Compound	Method	Cell volume per atom [Å3/atom]	lab value
half-Heusler YPtSb	r2SCAN meta-GGA	24	volume 23.05 Å³/atom (diffraction)